formula	symmetry	method	remark	volume per atom [A^3/atom]	lab value
MgPb₇Se₈	C2/m, #12	r2SCAN	-	28.4	-
Zr₈CN₂	C2/m, #12	PET-OMAD-S (machine-learned potential)	-	17.4	-
GaAlP2	P2/m	r2SCAN	-	20.8	-
Sb₄AsPTeS₃	Cm, #8	r2SCAN+D3(BJ)	-	25.6	-
V₃Cr	C2/m, #12	PET-OMat-S (machine-learned potential)	-	12.9	-
CsRu₂As₂	I4/mmm, #139	SevenNet-l3i5 (machine-learned potential)	-	25.0	-
TiCoAl	Cmcm, #63	PBEsol	-	13.3	-
laurionite-type BaHOCl	-	PBEsol	doubtful: this method may have relaxed the cell to another structure than the given one	17.3	-
Hf₂PtSe₄Te₂	Cm, #8	r2SCAN+D3(BJ)	-	25.7	-
SrPd₂GaSn	P4/nmm, #129	PET-MAD-S 1.6 (machine-learned potential)	-	21.8	-
Ag₂In₂S₃O	Pm, #6	r2SCAN	-	20.3	-
NaRhS₂	P3̄m1, #164	r2SCAN	-	17.8	-
MnRh₂Al	Fm3̄m, #225	SevenNet-0 (machine-learned potential)	-	13.8	-
ordered GaSe₀.₇₅S₀.₂₅	Pmc2₁, #26	rVV10	-	24.9	-
Ti₂Co₃NiAl₁₀	Amm2, #38	r2SCAN+rVV10	-	13.5	-
Be3HgSe4	P-43m	LDA	-	19.1	-
AgAlSeSO₈	Cm, #8	MACE-MPA-0 (machine-learned potential)	-	14.0	-
Sn8Se5S3	P1	r2SCAN+rVV10	-	26.3	-
ordered PbSn₂Te₀.₅S₀.₅Se₂	Cmmm, #65	r2SCAN	-	28.6	-
NbSeI	F4̄3m, #216	r2SCAN	-	26.9	volume = 26.11 Å³/atom (diffraction)
Cu₂AlBS₄	I4̄, #82	r2SCAN+rVV10	-	16.0	-
RhZn₂Al₆	P6̄2m, #189	PBEsol	-	15.4	-
CuAu₃Ag₂In₄Sn₂	Fmm2, #42	r2SCAN	-	22.3	-
TiCoNiAl₅	I4mm, #107	r2SCAN	-	13.6	-